Computed values

Calculations on ordered In$_{0.5}$Ga$_{0.25}$Al$_{0.25}$P (R3m) (+1.2% uniaxial strain along [11-20]) with GFN1-xTB (tight binding) yield an atomic volume of 24.0 A^3/atom. With optB88-vdW, we obtain for As5 B4 Ga1 (Cm) an electron effective mass of 0.30 m_e. With r2SCAN+D4, we obtain for Ga2 N1 P1 (P$\bar{6}$m2) a heat of formation of 0.31 eV atom⁻¹. With DFT (PBE), we obtain for Co1 Ge1 Sc3 Si2 (Pnma) a total magnetic moment per atom of 0.00 Bohr magnetons per atom. With PET-OMat-S (machine-learned potential), we obtain for NbAl5 (P6322) a G$_{Hill}$ of 78.30 GPa, a VRH Young's modulus of 188.1 GPa, a C11 of 190.4 GPa, a C12 of 51.76 GPa, a C13 of 62.98 GPa and a C33 of 209.5 GPa. With MACE-MPA-0 (machine-learned potential), we obtain for lanarkite (Pb$_{2}$SO$_{5}$) (-3% uniaxial strain along [010]) an atomic volume of 16.5 A^3/atom. As measured, unstrained Pb2SO5 (C2/m) has a volume of 15.61 Å³/atom (diffraction). Calculations on KCs3BrICl2 (P4/mmm) (+1.5% shear strain between [001] and [100]) with HSE06@PBE yield a computed bandgap of 5.12 eV. With CHGNet 0.3.0+D3(BJ) (machine-learned potential), we obtain for ordered W$_{0.5}$Mo$_{0.5}$SSe (P3m1) (+2% biaxial strain in the (0001) plane) a strain-induced change in total energy of 9.300 meV per atom and an average in-plane stress (tensile positive) of 3.971 GPa. Calculations on B1 Rb1 Se3 (P2$_{1}$/c) (-0.8% biaxial strain in the (100) plane) with r2SCAN+D3(BJ) yield a directionally averaged hole effective mass (harmonic mean) of 1.141 m_e. Calculations on rock-salt LiCl (Fm$\bar{3}$m) (+2.4% biaxial strain in the (110) plane) with rSCAN yield an atomic volume of 17.3 A^3/atom. When unstrained LiCl (Fm-3m) is measured, the volume is 17.00 Å³/atom (diffraction). With DFT-LDA, we obtain for Fe2CoPt (Cmcm) a total magnetic moment per atom of 1.82 Bohr magnetons per atom. Calculations on ordered Zr$_{2}$Al$_{0.5}$In$_{0.5}$N (P$\bar{6}$m2) with PET-OMAD-S (machine-learned potential) yield a compression modulus of 131 GPa. With rSCAN, we obtain for the titanium gallium nitride Ti$_{3}$GaN$_{4}$ (Pm$\bar{3}$m) (remark: doubtful: it includes the strain energy of another functional's geometry) a heat of formation of -1.42 eV atom⁻¹. Calculations on ordered InP$_{0.5}$As$_{0.5}$ (Pm) with DFT (PBEsol) yield a heat of formation of -0.19 eV atom⁻¹. Calculations on FeI2 (P-3m1) with rev-vdW-DF2 yield an a of 3.959 angstrom, a cell length c of 6.626 angstrom, a ρ of 5.717 g/cm3, an average nearest-neighbor distance ⟨d$_{NN}$⟩ of 2.801 angstrom, a minimum first-shell distance around Fe of 2.801 angstrom and a first-shell Fe bond distance (max.) of 2.801 angstrom. Measurements on it find a = 4.04, c = 6.75 Å (CdI2 type) and a density of 5315 kg/m³ (hexagonal, 298 K). Calculations on Al1 O7 Si2 Y1 (C2) with DFT (PBEsol) (remark: doubtful) yield a directionally averaged hole effective mass (harmonic mean) of 2.674 m_e. With MS2, we obtain for a sheet of ordered In$_{0.5}$Ga$_{0.5}$S$_{0.5}$Se$_{0.5}$ (+0.5% biaxial strain in its plane) (remark: doubtful) a valence band maximum below the vacuum level of 6.04 eV. Calculations on the niobium ruthenium nitride NbRuN$_{2}$ (P$\bar{6}$) with DFT (PBEsol) yield an a of 5.113 angstrom, a cell length c of 5.709 angstrom, a ρ of 8.556 g/cm3 and an average nearest-neighbor distance ⟨d$_{NN}$⟩ of 2.011 angstrom. With PBE+D3, we obtain for Bi1 O6 Sb1 Sr1 (P312) (at 20 GPa) an electron effective mass of 0.39 m_e. With PBE+D3(BJ), we obtain for ordered In$_{0.25}$Ga$_{0.5}$Al$_{0.25}$Se (P3m1) an a of 3.820 angstrom, a cell length c of 32.47 angstrom, a ρ of 4.833 g/cm3, an average nearest-neighbor distance ⟨d$_{NN}$⟩ of 2.513 angstrom, a minimum first-shell distance around In of 2.615 angstrom and a first-shell In bond distance (max.) of 2.656 angstrom. Calculations on MgZrRuAl (F-43m) with SevenNet-l3i5 (machine-learned potential) (remark: without LO-TO splitting) yield a highest phonon wavenumber at q = 0 (without LO–TO splitting) of 315 1/cm. With DFT (PBE), we obtain for ordered In$_{0.2}$Ga$_{0.4}$Al$_{0.4}$P (R3m) (on the lattice of InGa2Al2As5) an electron effective mass of 0.06 m_e. Calculations on ordered W$_{0.5}$Mo$_{0.5}$ (Cmme) (-1.5% biaxial strain in the (001) plane) with DFT (PBEsol) yield an electronic density of states near the Fermi level (within about 0.2 eV) of 0.543 states/eV per atom, a ⟨v$_{F}$⟩ of 7.550 10⁵ m/s, a strain-induced change in total energy of 12.27 meV per atom and an average in-plane stress (tensile positive) of -8.416 GPa. With rev-vdW-DF2, we obtain for SnCdSSe (Pm) a heat of formation of -0.51 eV atom⁻¹. With GFN1-xTB (tight binding), we obtain for Ge1 N4 Si2 (P2$_{1}$/m) (+1.5% shear strain between [010] and [100]) a directionally averaged hole effective mass (harmonic mean) of 2.092 m_e, a strain-induced change in total energy of 0.486 meV per atom and a shearing stress of 0.877 GPa. Calculations on LuAu$_{2}$In intermetallic (Fm$\bar{3}$m) with PW91 yield an electronic density of states near the Fermi level (within about 0.2 eV) of 0.420 states/eV per atom and a ⟨v$_{F}$⟩ of 9.032 10⁵ m/s. With PET-OMAD-S (machine-learned potential), we obtain for TaCu intermetallic (R$\bar{3}$m) a G$_{Hill}$ of 36.70 GPa, a VRH Young's modulus of 103.2 GPa, a C11 of 252.7 GPa, a C12 of 181.3 GPa, a C13 of 121.2 GPa and a C33 of 298.2 GPa. Calculations on NiAs-type PtSn (P63/mmc) (+2% uniaxial strain along [11-20]) with PET-OMat-S (machine-learned potential) yield a strain-induced change in total energy of 2.015 meV per atom and a longitudinal stress in uniaxial tension (+) or compression (−) of 1.531 GPa. Calculations on the ruthenium palladium iridium silicide Ru$_{2}$PdIrSi$_{2}$ (P$\bar{6}$m2) with MACE-MPA-0 (machine-learned potential) yield a heat of formation of -0.33 eV atom⁻¹. With DFT (PBEsol), we obtain for I2 K2 Na2 O1 (I4/mmm) (+2.4% biaxial strain in the (001) plane) a computed smallest valence-to-conduction band gap at the same k-point of 1.439 eV. Calculations on the strontium indium tantalum oxide Sr$_{2}$InTaO$_{6}$ (Fm$\bar{3}$m) with AM05 yield a computed bandgap of 4.26 eV. In the lab, Sr2InTaO6 (P21/c) shows a band gap of 3.84 eV (powder, diffuse reflectance). With DFT (PBEsol), we obtain for ordered InP$_{0.5}$As$_{0.25}$Sb$_{0.25}$ (Pm) (+1.5% uniaxial strain along [001], other dimensions held) a computed bandgap of 0.00 eV.